Calculations on Ti2PdZn (P4/mmm) (-2% biaxial strain in the (001) plane) with AM05 yield a volume per atom of 15.0 A^3/atom.
With LAK, we obtain for KLaTi2O6 (Amm2) a me* of 1.03 m_e.
Calculations on Hf₂Zr₂CN₂ (R3m, No. 160) with GGA-PBE yield a volume per atom of 13.9 A^3/atom.
With WC, we obtain for LiC₆ (P6/mmm, No. 191) a lowest zone-centre optic mode frequency (negative when imaginary) of 205.4 1/cm.
In experiments on unstrained SrTiO3 (Pm-3m), the smallest direct gap is 3.85 eV (spectroscopic ellipsometry at room temperature). Calculations on strontium titanium trioxide (Amm2, No. 38) (on the lattice of BaTiO3) with PBE0 yield a calculated Eg (direct) of 5.148 eV.
Calculations on CaSrHf2O6 (P4/mmm) (at 10 GPa) with GGA-PBEsol yield a lattice parameter along the a axis of 4.008 Å, a lattice constant c of 8.014 Å, a calculated density of 7.492 g/cm³, a mean nearest-neighbor separation of 2.164 Å, a shortest Hf–X distance (X in the first shell) of 1.988 Å and a maximum first-shell bond length around hafnium of 2.019 Å.
With GGA-PBEsol, we obtain for TiTaGe₂Si₂ (F222, No. 22) a ΔEf of -0.49 eV atom⁻¹.
With GGA-PBEsol, we obtain for Fe2CoNi (P4/mmm) (-0.5% uniaxial strain along [001]) a magnetic moment of 1.92 μ_B/atom.
With AM05, we obtain for InGaO₃ (R3c, No. 161) (+1.5% biaxial strain in the (0001) plane) a mh* (harmonic average over directions) of 1.609 m_e, a total energy per atom referenced to zero strain of 5.758 meV/atom and a mean in-plane normal stress in the tension-positive convention of 5.386 GPa.
With GGA-PBE, we obtain for GaAl₄As₅ (I4̄, No. 82) a mh* (harmonic average over directions) of 0.196 m_e.
Calculations on Nb₂W₂As₃P₅ (Cm, No. 8) (-2% uniaxial strain along [010]) with PET-OMat-S (machine-learned potential) yield a volume per atom of 16.3 A^3/atom.
Calculations on K₃IBr₂ (P3̄m1, No. 164) with MACE-MPA-0 (machine-learned potential) (remark: without LO-TO splitting) yield a highest phonon wavenumber at q = 0 (without LO–TO splitting) of 144 1/cm.
With GGA-PBEsol, we obtain for a 2D form of Fe₂PCl (-0.5% uniaxial strain along a shortest lattice vector) (remark: doubtful: the cells may differ in a second way, such as a distortion that only some of them made, so their differences needn't come from the stated change) a mean nearest-neighbor separation of 2.292 Å, a thickness excluding van der Waals radii of 3.133 Å, a shortest Fe–X distance (X in the first shell) of 2.261 Å, a maximum first-shell bond length around iron of 2.427 Å and an in-plane lateral strain of 1.559 %.
Calculations on a 2D form of GeSb₂Se₂Te₂ (-1.5% biaxial strain in its plane) with GGA-PBE yield a mh* (harmonic average over directions) of 0.378 m_e.
Calculations on CaGaScN₂ (R3m, No. 160) with GGA-PBE yield a volume per atom of 14.5 A^3/atom.
Calculations on MgZnSeTe (Pmm2) with r²SCAN yield a volume per atom of 27.6 A^3/atom.
With GGA-PBEsol, we obtain for ScTiCu₂ (P4/mmm, No. 123) (-1.2% biaxial strain in the (001) plane) a lattice parameter along the a axis of 3.081 Å, a lattice constant c of 6.374 Å, a calculated density of 6.035 g/cm³, a mean nearest-neighbor separation of 2.652 Å, a shortest Cu–X distance (X in the first shell) of 2.601 Å and a maximum first-shell bond length around copper of 3.081 Å.
Calculations on WNbCo₆ (P4/mmm, No. 123) with PET-OMat-S (machine-learned potential) yield a K0 of 224 GPa.
Calculations on CdS (P63mc) (on the lattice of CdSe) with GGA-PBE yield a mean nearest-neighbor separation of 2.675 Å and an average nearest-neighbor distance at the 4-coordinate S site of 2.679 Å.
Calculations on GeSi₅ (Imm2, No. 44) (at 6 GPa) with GGA-PBEsol (remark: without LO-TO splitting) yield a highest phonon wavenumber at q = 0 (without LO–TO splitting) of 533 1/cm.
With GGA-PBE, we obtain for HgZrNSb (P3m1, No. 156) a calculated density of 6.570 g/cm³, a mean nearest-neighbor separation of 2.310 Å, a lattice parameter along the a axis of 4.619 Å, a lattice constant c of 5.849 Å and an average distance from the Zr site to its first coordination shell of 1.875 Å.
Calculations on AlB2-type chromium diboride with GGA-PBE yield a magnetic moment of 0.40 μ_B/atom.
In experiments on unstrained SiC (3C, F-43m), the smallest direct gap is 6.0 eV (298 K). With DFT-LDA, we obtain for 4H-SiC (P63mc) (+1.6% uniaxial strain along [1-100]) a calculated Eg (direct) of 3.326 eV.
With GGA-PBEsol, we obtain for Ba₃ZrSn₂O₉ (P4/mmm, No. 123) (at 2 GPa) a volume per atom of 14.2 A^3/atom.